DFT results

When GaNbO4 (P2/c) is calculated with r2SCAN, the cell volume per atom is 10.6 Å³ per atom. In experiments on GaNbO4 (C2), the volume is 12.59 Å³/atom (diffraction).
When a neutral Rh vacancy in RhAl3 (P42/mnm) (32-atom cell) is calculated with LDA, the average DOS within approximately ±0.4 eV of the Fermi level is 0.244 states/eV per atom.
When MnPt4Fe2Co3 (P2/m, #10) is calculated with r2SCAN (remark: doubtful: it includes the strain energy of another functional's geometry), the enthalpy of mixing ΔH_mix from the P4/m end members MnPt4Co5 and MnPt4Fe5 is -18.27 meV/atom.
When the (11-20) surface of Al2C (P-3m1) (7.7 Å film) is calculated with r2SCAN, the E_vac − EF is 4.62 eV.
When a neutral missing Zn atom (8-fold site) in Rh2PdZn3 (P4/mmm, #123) (24-site supercell, all Δμ = 0 relative to the elemental phases) is calculated with PET-OMat-S (machine-learned potential), the E_f is 2.80 eV.
We ran r2SCAN on MgV4O8 (Pm, #6) and found that its average DOS within approximately ±0.4 eV of the Fermi level is 0.415 states/eV per atom, its DOS spin polarization near EF is 100 % and its largest atomic spin magnetic moment is 1.393 μ_B.
When Au2GaSn2 (Cmc21) is calculated with r2SCAN, the average DOS within approximately ±0.4 eV of the Fermi level is 0.262 states/eV per atom.
When CaY2Te3 (P-3m1, #164) is calculated with SevenNet-0 (machine-learned potential), the min. optical phonon freq. at Γ (imag. as negative) is 65.99 cm-1.
When a neutral missing Y atom (18-fold site) in Y3Cu9Al2 (C2/m, #12) (supercell of 28 atoms) is calculated with r2SCAN, the mean outward NN displacement Δr around the defect is -0.017 Å and the maximum host-atom displacement is 0.242 Å.
We ran BLYP on the (10-10) facet of Li2BaMg2Si2 (R-3m, #166) (film 5.2 angstroms in thickness) and found that its average DOS within approximately ±0.2 eV of the Fermi level is 0.352 states/eV per atom.
When the (001) surface of Ca2WO5 (C2) (10.7 Å film) is calculated with BEEF-vdW, the valence band maximum below the vacuum level is 5.70 eV.
We ran LDA on the (110) facet of Cu2HgGeSe2Te2 (Fmm2, #42) (film 6.0 angstroms in thickness) and found that its electron affinity is 4.52 eV.
When SrBi2HfO6 (R3, #146) is calculated with PBEsol, the theoretical maximum bandgap in the neighbourhood of the Fermi energy is 3.047 eV and the theoretical highest occupied to lowest unoccupied eigenvalue gap is 3.047 eV.
When HgAl2SeTe3 (P1, #1) is calculated with B3LYP, the theoretical maximum bandgap in the neighbourhood of the Fermi energy is 2.187 eV and the theoretical highest occupied to lowest unoccupied eigenvalue gap is 2.187 eV.
We ran r2SCAN on the (0001) facet of Mg2Sc2Ag3 (R-3m, #166) (film 21.3 angstroms in thickness) and found that its E_vac − EF is 3.68 eV.
When Na4MoN2SO (P1, #1) is calculated with PBEsol (remark: doubtful: the cell and its end members may not have kept one structure), the enthalpy of mixing ΔH_mix from the P-1 end members Na4MoN2O2 and Na4MoN2S2 is 7.256 meV/atom.